compound; symmetry; case; method; remark; result; experimental value
Ta2Se3; P21/m; -; DFT-r2SCAN; -; density of states within about 0.2 eV of the Fermi energy 0.398 states/eV per atom; -
InAuGeO4; I-4; -; MS-PBEl; -; density of states within about 0.2 eV of the Fermi energy 0.340 states/eV per atom; -
CuZn2As; Fm-3m; -; DFT-HSE06; -; "density of states within about 0.2 eV of the Fermi energy 0.220 states/eV per atom; Fermi-surface average of vF 8.393 10⁵ m/s"; -
PbTiZrN2; Cmcm; constrained to the ZrTiPbO2 lattice; DFT-PBEsol; -; density of states within about 0.2 eV of the Fermi energy 0.411 states/eV per atom; -
InAgScY; F-43m; -; DFT-HSE06; -; "density of states within about 0.2 eV of the Fermi energy 0.496 states/eV per atom; Fermi-surface average of vF 4.074 10⁵ m/s"; -
ScCuSi; P-62m; on the lattice of ScRuSi; DFT-HSE06; -; density of states within about 0.2 eV of the Fermi energy 0.358 states/eV per atom; -
B20 PtAl; P213; +3.6% uniaxial strain along [111], other dimensions held; DFT-r2SCAN; -; "density of states within about 0.2 eV of the Fermi energy 0.208 states/eV per atom; strain energy per atom 16.88 meV atom⁻¹; uniaxial stress σ (positive in tension) 9.802 GPa"; -
V2HfC2; R-3m; -; DFT-PBEsol; -; "density of states within about 0.2 eV of the Fermi energy 0.428 states/eV per atom; Hill shear modulus 117.6 GPa; VRH-averaged elastic modulus E 300.4 GPa; c11 425.0 GPa; c12 112.3 GPa; c13 131.2 GPa"; -
In2Rh; P4/mmm; constrained to the CoIn2 lattice; DFT-HSE06; -; "density of states within about 0.2 eV of the Fermi energy 0.322 states/eV per atom; Fermi-surface average of vF 10.87 10⁵ m/s"; -
Fe2Co3; I4/mmm; -; DFT-r2SCAN; -; "density of states within about 0.2 eV of the Fermi energy 0.425 states/eV per atom; spin polarization near the Fermi level -35.81 %; highest spin moment of any atom 3.030 μB"; -
HgNaCsF6; P3m1; -; DFT-PBEsol; doubtful: the average over energy may be far from the value at the Fermi level itself, and can even change the other way; density of states within about 0.2 eV of the Fermi energy 0.898 states/eV per atom; -
PbTi3B; Pm-3m; -; mBEEF; -; density of states within about 0.2 eV of the Fermi energy 0.716 states/eV per atom; -
GeSi3C3Sn; Pmm2; -; HLE17; -; density of states within about 0.2 eV of the Fermi energy 0.179 states/eV per atom; -
AlAg3; Cmmm; -; vdW-DF-cx; -; "density of states within about 0.2 eV of the Fermi energy 0.273 states/eV per atom; Fermi-surface average of vF 9.856 10⁵ m/s"; -
Pt; Fm-3m; uniaxial [111] strain of +3%; r2SCAN+rVV10; -; "density of states within about 0.2 eV of the Fermi energy 1.688 states/eV per atom; Fermi-surface average of vF 4.385 10⁵ m/s; ħω_p (directional average) 8.956 eV; ωp (basal plane) 9.239 eV; Drude plasma frequency for light polarized along c 8.361 eV; mean ρ0 × λ over crystal directions 3.691 10⁻¹⁶ Ω m²"; "unstrained Pt (Fm-3m): plasma energy 6.6 eV (300 K, infrared Drude fit), plasma energy 5.15 eV (Drude fit by eye to infrared optical constants); unstrained Pt (fcc, Fm-3m): plasma energy 5.15 eV (optical)"
InHfMg2; P4/mmm; -; DFT (LDA); -; "density of states within about 0.2 eV of the Fermi energy 0.438 states/eV per atom; Fermi-surface average of vF 5.020 10⁵ m/s"; -
Zn2Co2Ge; P-3m1; -; DFT-r2SCAN; -; "density of states within about 0.2 eV of the Fermi energy 0.570 states/eV per atom; ħω_p (directional average) 4.418 eV; ωp (basal plane) 5.018 eV; Drude plasma frequency for light polarized along c 2.862 eV; mean ρ0 × λ over crystal directions 12.89 10⁻¹⁶ Ω m²; bulk resistivity × MFP, basal plane 10.18 10⁻¹⁶ Ω m²"; -
Pt2YSr; Amm2; -; SCAN+rVV10; -; "density of states within about 0.2 eV of the Fermi energy 0.425 states/eV per atom; Fermi-surface average of vF 5.174 10⁵ m/s"; -
Si4C3Ge; P-43m; ε_biax = -0.5% in the (001) plane; TPSS; -; density of states within about 0.2 eV of the Fermi energy 0.139 states/eV per atom; -
NbTiGe2Si2; F222; -; DFT-PBEsol; -; "density of states within about 0.2 eV of the Fermi energy 0.283 states/eV per atom; Hill shear modulus 116.2 GPa; VRH-averaged elastic modulus E 279.0 GPa; ħω_p (directional average) 4.167 eV; mean ρ0 × λ over crystal directions 20.41 10⁻¹⁶ Ω m²; Hill-averaged Poisson ratio 0.201"; -
GaTi2N; R-3m; at 10 GPa; DFT-r2SCAN; -; "density of states within about 0.2 eV of the Fermi energy 0.361 states/eV per atom; Fermi-surface average of vF 3.857 10⁵ m/s"; -
Ti2P2TeSe; Imm2; -; DFT-r2SCAN; -; density of states within about 0.2 eV of the Fermi energy 0.088 states/eV per atom; -
SnTiHf; I4mm; -; OFR2; -; "density of states within about 0.2 eV of the Fermi energy 0.782 states/eV per atom; Fermi-surface average of vF 2.264 10⁵ m/s"; -
Fe3Al; Fm-3m; -; r2SCAN+SOC; -; "density of states within about 0.2 eV of the Fermi energy 0.929 states/eV per atom; highest spin moment of any atom 2.622 μB; largest absolute orbital contribution to an atom's magnetic moment 0.075 μB"; ordered moment 1.5 μB (for Fe)
WTa5; Cmmm; -; DFT-r2SCAN; -; density of states within about 0.2 eV of the Fermi energy 1.062 states/eV per atom; -
CuLaSb; I41md; -; HISS; -; density of states within about 0.2 eV of the Fermi energy 0.517 states/eV per atom; -
CuPt2Mo4Nb; P-4m2; -; HISS; -; density of states within about 0.2 eV of the Fermi energy 0.479 states/eV per atom; -
ZrHfSr2P4; P2/m; -; PBEsol+SOC; -; density of states within about 0.2 eV of the Fermi energy 0.152 states/eV per atom; -
ZrAuCu; P-6m2; -; DFT-PBEsol; -; "density of states within about 0.2 eV of the Fermi energy 0.609 states/eV per atom; Fermi-surface average of vF 4.931 10⁵ m/s; Hill shear modulus 54.30 GPa; VRH-averaged elastic modulus E 145.4 GPa; c11 258.5 GPa; c12 141.9 GPa"; -
W2MoN3; Cm; -; r2SCAN+D3(BJ); -; density of states within about 0.2 eV of the Fermi energy 0.496 states/eV per atom; -
Pt3Ge2; P-3m1; -; DFT-HSE06; doubtful: the cells may differ in a second way, such as a distortion that only some of them made, so their differences needn't come from the stated change; density of states within about 0.2 eV of the Fermi energy 0.322 states/eV per atom; -
Cr3Sr2As2O2; I-4m2; ε_biax = -2% in the (001) plane; DFT-HSE06; -; "density of states within about 0.2 eV of the Fermi energy 0.251 states/eV per atom; spin polarization near the Fermi level 32.59 %; highest spin moment of any atom 3.601 μB; strain energy per atom 8.134 meV atom⁻¹; direction-averaged in-plane stress σip (positive for tension) -3.584 GPa"; unstrained Cr3Sr2As2O2 (I4/mmm): ordered moment 2.68 μB (for Cr, neutron powder diffraction)